DFT results

Within optB86b-vdW, RhSn₂ (I4/mcm, #140) (+2% biaxial strain in the (110) plane, other dimensions held) is found to have a density of states N(E) averaged over approximately EF ± 0.2 eV of 0.433 states/eV per atom.
Within DD-r2SCANH, C₈H₈OSe₂ (P1̄, #2) (at 0.5 GPa) is found to have a calculated bandgap energy of 3.48 eV.
Within LDA, O₂Si (I4₁/amd, #141) is found to have a formation energy from the elements of -3.07 eV per atom. In experiments on O2Si (low-temperature quartz, P3121), the formation enthalpy is -911.5 kJ/mol (298 K).
Within PBEsol, Nb₆PbS₁₆ (Amm2, #38) is found to have a density of states N(E) averaged over approximately EF ± 0.4 eV of 0.353 states/eV per atom.
Within PBEsol, Mo₇Ti₆ (R3̄m, #166) is found to have a theoretical density of 7.485 g/cm3, an average nearest-neighbor distance ⟨dNN⟩ of 2.637 Å, a unit-cell parameter a of 5.149 Å, a cell length c of 27.80 Å and a d_avg (Mo site to first-shell neighbours) of 2.787 Å.
MnMoSe₄ (C2/m, #12) was studied in rev-vdW-DF2, where its cell volume per atom equals 20.2 Å3/atom.
Within r2SCAN, Al₃S₄ (P4̄3m, #215) is found to have a cell volume per atom of 20.1 Å3/atom.
C₆H₁₀Cl₄N₄Sn (P1̄, #2) was studied in rVV10, where its cell volume per atom equals 13.4 Å3/atom.
orthorhombic MnCoSi (Pnma) was studied in PBEsol, where its unit-cell parameter a equals 5.618 Å, its unit cell dimension b equals 3.614 Å, its cell length c equals 6.806 Å, its theoretical density equals 6.823 g/cm3, its average nearest-neighbor distance ⟨dNN⟩ equals 2.315 Å and its smallest first-neighbour distance of silicon equals 2.238 Å. In experiments on it, a = 5.863, b = 3.689, c = 6.859 Å (polycrystal, 295 K, X-ray diffraction, on the paper's own axes).
Within PBEsol, alpha-B₂Mo (-0.5% uniaxial strain along [1-100]) is found to have a density of states N(E) averaged over approximately EF ± 0.2 eV of 0.482 states/eV per atom, an average electron speed at the Fermi level of 6.575 10⁵ m/s, an E(ε) − E(0) of 0.356 meV atom⁻¹ and a uniaxial stress (+ tensile, − compressive) of -2.448 GPa.
SrCaIrAuIn4 (P1) (+1% biaxial strain in the (001) plane) was studied in PBEsol, where its density of states N(E) averaged over approximately EF ± 0.4 eV equals 0.471 states/eV per atom, its E(ε) − E(0) equals 1.339 meV atom⁻¹ and its mean in-plane stress (negative in compression) equals 0.899 GPa.
Cr3FeCo4 (I4/mmm) was studied in PBEsol+DMFT, where its max. long-lived d moment (PM state) equals 0.826 Bohr magnetons, its maximum equal-time d-shell moment equals 2.041 Bohr magnetons and its quasi-particle mass in units of the bare band mass equals 1.629.
Within r2SCAN, Ag₃AsO₄ (R3c, #161) is found to have a cell volume per atom of 14.5 Å3/atom. Measurements on Ag3AsO4 (P-43n) find a volume of 14.31 Å³/atom (diffraction).
Within rev-vdW-DF2, ordered Sn₀.₅Ge₀.₅Se (Pmn2₁, #31) (+1% uniaxial strain along [100]) is found to have a cell volume per atom of 25.5 Å3/atom.
Ba₃GeO₅ (P4̄3m, #215) was studied in DD-RSH-CAM, where its calculated bandgap energy equals 5.19 eV.
PdPtV (Pmmm, #47) was studied in PET-OMat-S (machine-learned potential), where its cell volume per atom equals 14.6 Å3/atom.